DFT results

| Formula | Space group | Theory | Remark | B0 [GPa] | lab value |
|---|---|---|---|---|---|
| monoclinic GeNb₂Si₃Ta₂ | Pm, No. 6 | PET-OMAD-S (machine-learned potential) | - | 172 | - |
| orthorhombic Ag₆Cl₅I | Cmmm, No. 65 | PET-OMat-S (machine-learned potential) | - | 41 | - |
| antifluorite lithium sulfide | - | PET-OMat-S+D3(BJ) (machine-learned potential) | - | 47 | bulk modulus = 41 GPa |
| monoclinic GaInNSb | Pm, No. 6 | PET-OMAD-S (machine-learned potential) | - | 40 | - |
| trigonal CoFe₃Pt₂ | P3m1, No. 156 | EAM (force field) | - | 173 | - |
| Ta3Co8Al | C2/m | PET-OMat-S (machine-learned potential) | - | 218 | - |
| NiCu5Al2 | R-3m | EAM (force field) | - | 116 | - |
| hcp aluminum | P6₃/mmc, No. 194 | DFT (LDA) | - | 81 | Al (fcc, Fm-3m): bulk modulus = 76 GPa |
| tetragonal Al₂Ga₃InP₆ | P-4m2, No. 115 | DFT-PBEsol | - | 82 | - |
| hexagonal KSbSn | P6₃mc, No. 186 | DFT-r2SCAN | - | 24 | - |
| trigonal Bi₂CaMg₂ | P-3m1, No. 164 | DFT (LDA) | - | 42 | bulk modulus = 36 GPa (resonant ultrasound spectroscopy) |
| MgO | Fm-3m | DFT-PBE | - | 145 | bulk modulus = 162.8 GPa (298 K, isothermal) |
| CdHgZnSe3 | P3m1 | DFT-r2SCAN | - | 54 | - |
| rhombohedral Ni₂O₆TiZr | R3, No. 146 | SevenNet-l3i5 (machine-learned potential) | - | 163 | - |
| monoclinic CdHgTe₅Zn₃ | Cc, No. 9 | Stillinger-Weber (force field) | - | 48 | - |
| AlPO4 | I-4 | DFT-r2SCAN | - | 21 | AlPO4 (berlinite, P3121): bulk modulus = 36 GPa (single crystal, isothermal, pressure derivative assumed 4, static compression) |
| trigonal Al₂C₄Ti₃V₃ | P-3m1, No. 164 | PET-MAD-S 1.6 (machine-learned potential) | - | 156 | - |
| rock-salt SrO | Fm-3m | DFT-PBE | - | 85 | bulk modulus = 89.28 GPa (298 K, isothermal) |
| tetragonal NiO₂Zn | P-4m2, No. 115 | rigid-ion Morse (force field) | not the ground state; doubtful: it relaxed to a cell whose proportions differ from the given one's by over 8% | 148 | - |
| trigonal GaIn₃S₄ | P3m1, No. 156 | PBE+D3(BJ) | - | 31 | - |
| C15 Ru₂Th | - | DFT-r2SCAN | - | 183 | - |
| hexagonal AlFe₃SiY | P6₃/mmc, No. 194 | MACE-MPA-0 (machine-learned potential) | - | 123 | - |
| trigonal BInPSb | P3m1, No. 156 | PET-MAD-S 1.6 (machine-learned potential) | - | 77 | - |
| cubic indium arsenide | Pa-3, No. 205 | RPBE | - | 44 | InAs (zincblende, F-43m): bulk modulus = 60 GPa |